A-type yttrium sesquioxide
functional: GLLB-SC
hole conductivity effective mass (directional harmonic mean): 1.350 m_0

AgZn2GaO4 (Aem2)
functional: vdW-DF-cx
remark: doubtful: it includes the strain energy of another functional's geometry
energy relative to the I-42m ordering: 34.80 meV atom⁻¹

BaPtPb (P213)
functional: LAK
remark: doubtful: it includes the strain energy of another functional's geometry
E<sub>f</sub>: -0.74 eV per atom

layered perovskite strontium pyroniobate (Cmc2<sub>1</sub>, orthorhombic), uniaxial strain ∥ [001]: -1.6%
functional: HSE06
computed band gap: 4.09 eV
experiment: unstrained Sr2Nb2O7 (layered perovskite, Cmc21): band gap = 4.0 eV

digallium pentatelluride (I4/m, tetragonal), uniaxial strain ∥ [100]: +3%
functional: PET-OMat-S+D3(BJ) (machine-learned potential)
strain energy E<sub>s</sub>: 3.664 meV atom⁻¹
tension-positive uniaxial stress: 1.243 GPa

Al<sub>4</sub>Fe<sub>2</sub>Mn (R-3m, rhombohedral)
functional: PET-OMat-S (machine-learned potential)
remark: not the ground state
G<sub>VRH</sub>: 45.44 GPa
modulus of elasticity (Hill average): 121.5 GPa
c<sub>11</sub>: 239.8 GPa
c<sub>12</sub>: 88.24 GPa
c<sub>13</sub>: 75.98 GPa
c<sub>33</sub>: 173.2 GPa

Sn<sub>2</sub>WS<sub>6</sub> (C2/m, monoclinic), fixed WV<sub>2</sub>S<sub>6</sub> cell
functional: r²SCAN+rVV10
density of electronic states g(E) within roughly 0.2 eV on either side of the Fermi level: 0.450 states/eV per atom

germanium(II) sulfide (F-43m, cubic)
functional: rev-vdW-DF2
relative energy (rocksalt phase = 0): 325.0 meV atom⁻¹

Ti4Cu3 (I4/mmm)
functional: GAM
computed band gap: 0.00 eV

Pd<sub>2</sub>EuSrAs<sub>2</sub> (Imm2, orthorhombic)
functional: MACE-MPA-0 (machine-learned potential)
G<sub>VRH</sub>: 27.29 GPa
modulus of elasticity (Hill average): 72.01 GPa
Poisson's ratio (Voigt–Reuss–Hill average): 0.319
polycrystalline P-wave velocity: 3.785 km/s
S-wave velocity of the polycrystalline material: 1.950 km/s
elastic Debye temperature θ<sub>D</sub>: 227.9 K

BIT (I4/mmm, tetragonal), under 5 GPa pressure
functional: HSE06
computed band gap: 3.19 eV
experiment: Bi4Ti3O12 (phase not stated) at ambient pressure: band gap = 3.1 eV

MnB4 (Immm), +1% biaxial strain in the (001) plane
functional: PBEsol
density of electronic states g(E) within roughly 0.2 eV on either side of the Fermi level: 0.156 states/eV per atom
degree of spin polarisation around E<sub>F</sub>: -14.79 %
largest atomic spin magnetic moment: 0.562 μB
strain energy E<sub>s</sub>: 2.413 meV atom⁻¹
mean in-plane normal stress in the tension-positive convention: 6.479 GPa

Ag4CdHgSn2S4Se4 (P1), at 3 GPa
functional: PBEsol
CBM effective mass: 0.14 m_0

copper(II) metasilicate (Pmma, orthorhombic), (001) in-plane biaxial strain of -0.8%
functional: HSE06+D3(BJ)
remark: not the ground state
computed band gap: 3.79 eV
experiment: unstrained CuSiO3 (dehydrated dioptase, R-3): band gap = 3.52 eV (powder, 300 K, UV-VIS reflectance)

orthorhombic TaMoRuCo₄Rh (#38), ε_[100] = -3%, uniaxial
functional: r²SCAN
distance from molybdenum to the furthest atom in its first coordination sphere: 2.733 Å
mean lateral strain ε<sub>lat</sub>: 0.835 %

C<sub>12</sub>H<sub>9</sub>NOS<sub>2</sub> (P2<sub>1</sub>/c, monoclinic), under 1 GPa pressure
functional: HISS
computed band gap: 3.78 eV

AgRu<sub>3</sub>Ti<sub>8</sub> (P4/mmm, tetragonal)
functional: PET-OMat-S (machine-learned potential)
G<sub>VRH</sub>: 67.87 GPa
modulus of elasticity (Hill average): 175.2 GPa
c<sub>11</sub>: 261.8 GPa
c<sub>12</sub>: 77.70 GPa
c<sub>13</sub>: 96.80 GPa
c<sub>33</sub>: 195.3 GPa

Ge<sub>3</sub>P<sub>4</sub> (P-43m, cubic)
functional: PBEsol+D3
E<sub>f</sub>: 0.00 eV per atom

Cs3RbSe2 (P-4m2)
functional: PBEsol
E<sub>f</sub>: -1.09 eV per atom

CdScAlS2Te2 (C2)
functional: r²SCAN
CBM effective mass: 0.88 m_0

Pt5SSe8Te (P3m1), +1% biaxial strain in the (0001) plane
functional: LDA
density of electronic states g(E) within roughly 0.4 eV on either side of the Fermi level: 0.323 states/eV per atom

Zn<sub>6</sub>CoLa (P4/mmm, tetragonal)
functional: HSE03
remark: not the ground state
bulk modulus K: 66 GPa

Ni<sub>2</sub>MgO<sub>4</sub> (Fd-3m, cubic)
functional: PBEsol
E<sub>f</sub>: -1.34 eV per atom

La3In3ZrTe8 (R-3m)
functional: r²SCAN
volumetric mass density: 5.476 g/cm^3
avg. NN distance r<sub>NN</sub>: 3.130 Å
a: 9.040 Å
cell length c: 24.08 Å
avg. NN distance at the La site (6 neighbors): 3.228 Å

CrC (Fm-3m), -3% biaxial strain in the (001) plane
functional: WC
density of electronic states g(E) within roughly 0.2 eV on either side of the Fermi level: 0.980 states/eV per atom
average Fermi velocity: 3.295 10⁵ m/s
largest atomic spin magnetic moment: 0.000 μB

Co<sub>3</sub>Ta (Pmmn, orthorhombic)
functional: PET-OMat-S (machine-learned potential)
G<sub>VRH</sub>: 90.09 GPa
modulus of elasticity (Hill average): 237.8 GPa
Poisson's ratio (Voigt–Reuss–Hill average): 0.320
polycrystalline P-wave velocity: 5.268 km/s
S-wave velocity of the polycrystalline material: 2.712 km/s
elastic Debye temperature θ<sub>D</sub>: 393.6 K

Pb4GaVO8 (Cmmm), at 2 GPa
functional: PBEsol
remark: doubtful
CBM effective mass: 1.32 m_0

Pd4AgGa (Cmmm)
functional: r²SCAN
density of electronic states g(E) within roughly 0.2 eV on either side of the Fermi level: 0.331 states/eV per atom

Al<sub>6</sub>PtNiRh<sub>4</sub> (C2/m, monoclinic)
functional: PBEsol
lowest optical phonon frequency at Γ (imaginary shown as negative): 68.13 cm⁻¹

HgCdMg<sub>4</sub>Se<sub>6</sub> (P1, triclinic)
functional: B3LYP
computed band gap: 2.68 eV

CaSnTeO6 (P312), +3% uniaxial strain along [1-100]
functional: HSE06+BSE
E<sub>B</sub> of the lowest-lying direct exciton: 1.022 eV
index of refraction at 589 nm (excitons included): 1.927

Zr<sub>5</sub>Te<sub>4</sub> (I4/m, tetragonal), (001) in-plane biaxial strain of -1.6%
functional: PBEsol
volume: 23.9 Å^3/atom
experiment: unstrained Zr5Te4 (I4/m): volume = 24.74 Å³/atom (293 K, diffraction)